With vdW-DF, we obtain for PdY (#63) ([010] axis strained uniaxially by +2.4%) an atomic volume of 24 Å3/atom.
With GAM, we obtain for NaYOS (#166) an atomic volume of 19 Å3/atom.
Calculations on Ga₂CuAuO₄ (#187) with DFT (r2SCAN) yield an atomic volume of 11 Å3/atom.
Calculations on Ag₂BaGe₂ (#139) with WC yield an atomic volume of 22 Å3/atom. As measured, it has a volume of 22.42 Å³/atom (diffraction).
Calculations on NiBaS₃ (#194) with DFT (PBEsol) yield an atomic volume of 20 Å3/atom.
Calculations on SrZnO2 (Cmcm) with MACE-MPA-0 (machine-learned potential) yield an atomic volume of 14 Å3/atom. Experimentally, SrZnO2 (Pnma) has a volume of 13.90 Å³/atom (diffraction).
With r2SCAN+SOC, we obtain for Ti₂HfZr₃Ge₂Si (#38) an atomic volume of 19 Å3/atom.
With DFT (PBEsol), we obtain for PbCaTe₂ (#123) an atomic volume of 32 Å3/atom.